Formula  Symmetry  System  Theory  Result  experimental value
β-TeO₃  -  +1.5% [0001] uniaxial strain  PBEsol+D3(BJ)  computed energy band gap 1.4 eV  unstrained TeO3 (VF3-type rhombohedral (phase I, beta-TeO3), R-3c): band gap 3.25 eV (powder)
Ga3AlN4  P-43m  -  rev-vdW-DF2  computed energy band gap 2.3 eV  Al0.25Ga0.75N (alloy): optical gap 4.2 eV (film, nanostructure, 10 K, approximate absorption edge, waveguide layer in GaN quantum dot heterostructure, photoluminescence excitation)
triclinic ZnC₄H₄SeS₃  P1  -  r²SCAN  max. Γ phonon freq. (computed cell) 3083 cm-1; formation energy referenced to the C2 phases of ZnC₄H₄S₄ and ZnC₄H₄Se₄ 1.291 meV/atom  -
monoclinic PtV₂S₄Se₂  C2/m  -  rVV10  DOS near E_F (about ±0.2 eV) 0.448 states/eV per atom; spin polarization around the Fermi energy 35.59 %; largest atomic spin magnetic moment 1.034 Bohr magnetons  -
tetragonal Zn₂Pd₂La₄BC  I4/mmm  +2.4% [100] uniaxial strain  r²SCAN+SOC  DOS near E_F (about ±0.2 eV) 0.583 states/eV per atom; energy difference ΔE with respect to the unstrained lattice 2.220 meV/atom; axial stress under uniaxial loading (tensile positive) 1.257 GPa  -
tetragonal CuNiV₂  P4/mmm  -  SG4  cell volume per atom 12 Å3/atom  -
cubic Mo₅Ta₃  Im3̄m  fixed V₃Mo₅ cell  GGA-PBEsol  electron-phonon coupling strength λ 0.243; average distance an electron travels between collisions at room temperature 22.25 nm  -
monoclinic ordered Al₁.₅Ga₀.₅S₂Se  Cm  -  LDA  E_f -1.0 eV/atom  -
monoclinic Sn₃TiSe₈  P2/m  +1.2% [100] uniaxial strain  rVV10  lowest Γ-point phonon frequency excluding acoustic modes (imaginary reported as negative) -76.48 cm-1  -
tetragonal ordered Mg₀.₅Cd₀.₅S  I4₁/amd  -  r²SCAN  E_f -1.2 eV/atom  -
orthorhombic Sc₃SiTeSe  Imm2  -  PET-MAD-S 1.6 (machine-learned potential)  cell volume per atom 22 Å3/atom  -
CsGaS2  R-3m  -  r²SCAN  E_f -0.9 eV/atom  -
cubic SnAuZr₆  Pm3̄  -  r²SCAN  cell volume per atom 22 Å3/atom  -
FeCo3Mn4  Im-3m  -  GGA-PBEsol  DOS near E_F (about ±0.2 eV) 0.999 states/eV per atom; spin polarization around the Fermi energy 80.91 %; Voigt–Reuss–Hill shear modulus 110.6 GPa; E_VRH 286.1 GPa; elastic stiffness c11 319.8 GPa; elastic stiffness c12 186.6 GPa  -
tetragonal InPd₂Au  P4/mmm  -  LDA  lowest Γ-point phonon frequency excluding acoustic modes (imaginary reported as negative) 108.8 cm-1  -
rhombohedral Al₃AgZr₂  R3̄m  -  HSE06  elastic stiffness c33 246.2 GPa; elastic stiffness c44 81.68 GPa; Poisson's ratio (Voigt–Reuss–Hill average) 0.213; polycrystalline longitudinal elastic wave velocity v_l 6.409 km/s; transverse acoustic velocity v_T in polycrystalline form 3.871 km/s; Debye temperature (elastic) 487.5 K  -